Computed values

Compound; Space group; Case; experiment; Method; Remark; Result
MoVTe4; P-3m1; -1% biaxial strain in the (0001) plane; -; DFT-HSE06; -; largest spin moment on one atom 1.423 μB
TaZnIn2; P4/mmm; -; -; MACE-MPA-0 (machine-learned potential); -; bulk modulus 114 GPa
SrCaCoMoO6; P4/n; -; -; GAM; -; net moment 0.30 μB per atom
SiSe2; Ibam; +1.5% uniaxial strain along [100]; -; HSE06+D3; -; "calculated smallest direct gap 3.214 eV; hole mass (harmonic mean over directions) 1.447 m_e"
Mg3Pd4Ga2; P-3m1; +2.4% biaxial strain in the (0001) plane, other dimensions held; -; DFT-r2SCAN; -; mean in-plane stress, positive in tension 5.884 GPa
Ti6RuCu; I4/mmm; -; -; SCAN+rVV10; doubtful: it includes the strain energy of another functional's geometry; energy of formation -0.26 eV per atom
NiFe; Pm-3m; -; NiFe (alloy, Fm-3m): saturation moment per atom = 1.64 μB (magnetic induction); MS-B86bl; -; net moment 1.82 μB per atom
Ti8AgAuGa6; I4/mmm; -; -; DFT-r2SCAN; -; density of states within about 0.4 eV of the Fermi level 0.754 states/eV per atom